Simulation summary

[r2SCAN] thiospinel CuCr4FeS8: total magnetic moment per atom = 0.50 μB/atom [lab value: Fe0.5Cu0.5Cr2S4 (alloy, F-43m): saturation moment per atom 0.4571 μB (4 K, SQUID magnetometry)]
[LDA (VWN)] MnFePt2 [I-4m2]: total magnetic moment per atom = 0.12 μB/atom
[PBEsol] cubic Fe3Ni [Pm-3m], on the lattice of Fe3Pt: total magnetic moment per atom = 2.19 μB/atom
[PBE] CaCu5-type lanthanum pentanickel: total magnetic moment per atom = 0.22 μB/atom
[SCAN] Cs2MnTe2 [Ibam], -4.5% uniaxial strain along [010]: total magnetic moment per atom = 1.00 μB/atom
[RPBE] tetragonal Ti3VO8 [P-4m2], at 7.5 GPa: total magnetic moment per atom = 0.08 μB/atom
[PBEsol] tetragonal RuWO5 [I4mm], at 1.5 GPa: total magnetic moment per atom = 0.11 μB/atom
[PBE] Zr2FeIr5B2 [P4/mbm]: total magnetic moment per atom = 0.36 μB/atom
[PBE] rhombohedral bismuth iron oxide [R3c], at 5 GPa: total magnetic moment per atom = 0.00 μB/atom [lab value: BiFeO3 (perovskite): saturation moment per atom 0.01 μB (in a saturating field, 5 K, weak ferromagnetism of canted antiferromagnet, epitaxial film, SQUID magnetometry)]
[PBE+D3(BJ)] VPt2Se4Te2 [P-3m1], at 2 GPa: total magnetic moment per atom = 0.17 μB/atom
[LDA] monoclinic FeCo2NiB4 [Pm], at 4 GPa: total magnetic moment per atom = 0.00 μB/atom
[r2SCAN] ilmenite-type manganese metastannate (remark: not the ground state): total magnetic moment per atom = 1.00 μB/atom
[PBE] monoclinic V3Mn3Sn2 [Pm] (remark: doubtful): total magnetic moment per atom = 0.58 μB/atom
[RPBE] B2 CoHf [Pm-3m]: total magnetic moment per atom = 0.45 μB/atom
[revPBE] tetragonal MnFe6Co [P4/mmm], P4/mmm order with 100% unlike pairs: total magnetic moment per atom = 2.10 μB/atom
[PBEsol] orthorhombic Fe3Co3Ni2 [Pmmm], at 2 GPa: total magnetic moment per atom = 1.66 μB/atom
[LAK] cubic Sr2RuBiO6 [Fm-3m] (remark: not the ground state): total magnetic moment per atom = 0.30 μB/atom
[PBE] tetragonal Cr4Ag5In [P4/mmm]: total magnetic moment per atom = 0.00 μB/atom
[r2SCAN] MgFeClBr3, sheet, +4% uniaxial strain in its plane, at right angles to a shortest lattice vector: total magnetic moment per atom = 0.67 μB/atom
[LDA] tetragonal CoCuInAl [P4mm]: total magnetic moment per atom = 0.08 μB/atom
[WC] tetragonal ordered Ni3Ga0.5Al0.5 [P4/mmm], at 3 GPa: total magnetic moment per atom = 0.16 μB/atom
[LDA (VWN)] tetragonal MnFe2Co9 [P4/mmm]: total magnetic moment per atom = 1.60 μB/atom
[PBE] orthorhombic Re11MnC4 [Amm2]: total magnetic moment per atom = 0.00 μB/atom
[PBEsol] V2CrTa3C6 [C2/m]: total magnetic moment per atom = 0.11 μB/atom
[LDA] HfMn6Sn6 [P6/mmm], spins ferromagnetic: total magnetic moment per atom = 0.98 μB/atom
[PBE+D3(BJ)] monoclinic Li2CuF4 [P21/c]: total magnetic moment per atom = 0.14 μB/atom
[PBEsol] Fe [Im-3m], started as bcc: total magnetic moment per atom = 2.20 μB/atom [lab value: saturation moment per atom 2.2 μB (bcc)]
[PBEsol] orthorhombic La2CoO4 [Cmmm] (remark: not the ground state): total magnetic moment per atom = 0.00 μB/atom
[PBE] orthorhombic Sr3Ni2O5 [Immm]: total magnetic moment per atom = 0.07 μB/atom
[PBE] monoclinic La3Re2O10 [C2/m], -2.25% biaxial strain in the (001) plane, other dimensions held: total magnetic moment per atom = 0.04 μB/atom
[r2SCAN] tetragonal Li3CrF6 [P-4n2]: total magnetic moment per atom = 0.30 μB/atom
[rev-vdW-DF2] tetragonal MgFe3Se4 [P-4m2], spins alternating (110) planes: total magnetic moment per atom = 0.00 μB/atom